With r²SCAN, we obtain for GaZn2Ru in P63/mmc a cell volume per atom of 15 Å^3/atom.
With PET-OMat-S (machine-learned potential), we obtain for ordered Cd0.5Hg0.5S in R3m (external pressure of 3 GPa) a cell volume per atom of 25 Å^3/atom.
Calculations on HfCaNa2Te4 in P2/m (external pressure of 6 GPa) with GGA-PBEsol yield a cell volume per atom of 26 Å^3/atom.
With BLYP, we obtain for InAuSc2 in P4/mmm a cell volume per atom of 22 Å^3/atom.
Calculations on Bi2RuLiO6 in R3 with r²SCAN (remark: not the ground state) yield a cell volume per atom of 13 Å^3/atom.
Calculations on AlLaSi2 in P-3m1 with r²SCAN yield a cell volume per atom of 22 Å^3/atom. When AlLaSi2 (P-3m1) is measured, the volume is 21.80 Å³/atom (diffraction).
Calculations on ordered Si0.4375Ge0.5625 in P3m1 (ε_[0001] = +0.8%, uniaxial) with r2SCAN+SOC yield a cell volume per atom of 22 Å^3/atom.
With GGA-PBEsol, we obtain for ordered SrSi0.5Ge0.5O3 in Fm-3m a cell volume per atom of 10 Å^3/atom.
With GGA-PBEsol, we obtain for PtTe in R3m a cell volume per atom of 22 Å^3/atom. In experiments on PtTe (P63/mmc), the volume is 19.93 Å³/atom (diffraction).
With r²SCAN, we obtain for TaSi3Ge4 in R3m a cell volume per atom of 22 Å^3/atom.
With r²SCAN, we obtain for Y5InN6 in P2/m (+2.4% biaxial strain in the (010) plane) a cell volume per atom of 15 Å^3/atom.
With r2SCAN+rVV10, we obtain for MgRbCsSe2 in I-4m2 a cell volume per atom of 37 Å^3/atom.
With PET-MAD-S 1.6 (machine-learned potential), we obtain for PdPtRuW in Pmmm a cell volume per atom of 15 Å^3/atom.
Calculations on GaAl2P3 in P63mc with r²SCAN yield a cell volume per atom of 20 Å^3/atom.
With PET-OMat-S (machine-learned potential), we obtain for ordered Mg0.25Cd0.5Hg0.25Te in Pm a cell volume per atom of 36 Å^3/atom.
With HSE, we obtain for Cu5Sc in F-43m a cell volume per atom of 14 Å^3/atom.
With r²SCAN, we obtain for BaCaMo2N2 in P-4m2 a cell volume per atom of 19 Å^3/atom.
With r2SCAN+rVV10, we obtain for AlPSnS in P3m1 a cell volume per atom of 24 Å^3/atom.
Calculations on ReB3 in R-3m with DFT-LDA yield a cell volume per atom of 9 Å^3/atom.
With LCBOP (force field), we obtain for C in Fd-3m (ε_[111] = +2.4%, uniaxial) a cell volume per atom of 6 Å^3/atom. When unstrained C (Fd-3m) is measured, the volume is 5.67 Å³/atom (283 K, diffraction).
Calculations on CaGe in Cmcm (+3% biaxial strain in the (001) plane) with PBEsol+D3 yield a cell volume per atom of 25 Å^3/atom.
With HSE03, we obtain for Pt4W in I4/m a cell volume per atom of 15 Å^3/atom.
Calculations on HfCa6S8 in Fm-3m with optB88-vdW yield a cell volume per atom of 24 Å^3/atom.
With r²SCAN, we obtain for beta-HgS a cell volume per atom of 26 Å^3/atom. When it is measured, the volume is 25.05 Å³/atom (diffraction).